{"compound": "BaAgAs", "space_group": "P63/mmc", "method": "HSEsol", "calculated bandgap energy [eV]": 0.5}
{"compound": "CuSe", "space_group": "F4̄3m", "method": "PBE+D3(BJ)", "mass density [g/cc]": 5.965, "average nearest-neighbor distance [Å]": 2.344, "unit cell dimension a [Å]": 5.414, "shortest interatomic distance involving Cu [Å]": 2.344, "experimental value": "CuSe (P63/mmc): density 5.99 g/cm³ (298 K)"}
{"compound": "Ca₂O₉SrTi₃", "space_group": "Amm2", "method": "mBJ", "directionally averaged hole effective mass (harmonic mean) [m0]": 1.401}
{"compound": "AlB₅N₆", "space_group": "P3m1", "system": "-1% uniaxial strain along [1-100]", "method": "PET-OMat-S+D3(BJ) (machine-learned potential)", "E_strain [meV/atom]": 1.462, "uniaxial stress (tension positive) [GPa]": -7.129}
{"compound": "ordered PbHf₀.₅Zr₀.₅O₃", "space_group": "I4/m", "method": "DFT (PBEsol)", "enthalpy of formation [eV atom⁻¹]": -2.6}
{"compound": "AuLi₂P", "space_group": "P6₃/mmc", "method": "MACE-MPA-0 (machine-learned potential)", "wavenumber of the lowest-lying optical phonon at the Brillouin zone centre (negative if imaginary) [cm-1]": -25.98}
{"compound": "BaCl₆Cs₂Pb", "space_group": "P4/mmm", "system": "at 4 GPa", "method": "DFT (PBE)", "me* [m0]": 0.33}
{"compound": "SeSn", "system": "sheet", "method": "HSEsol", "calculated direct band gap [eV]": 3.107}
{"compound": "Se₅V₂", "space_group": "I4/mmm", "method": "PET-MAD-S 1.6 (machine-learned potential)", "remark": "without LO-TO splitting", "maximum zone-center phonon frequency (no LO-TO splitting) [cm-1]": 291}
{"compound": "CoNiSi₄", "space_group": "R3̄m", "method": "DFT (PBEsol)", "mass density [g/cc]": 5.035, "average nearest-neighbor distance [Å]": 2.290, "unit cell dimension a [Å]": 3.768, "unit-cell edge length c [Å]": 18.50, "average distance from the Co site to its 8 nearest neighbors [Å]": 2.292}
{"compound": "WGeSi", "space_group": "Cmcm", "method": "PET-OMAD-S (machine-learned potential)", "volume per atom [Å^3/atom]": 14}
{"compound": "matlockite-type BaClF", "method": "DFT (r2SCAN)", "volume per atom [Å^3/atom]": 23, "experimental value": "volume 23.25 Å³/atom (diffraction)"}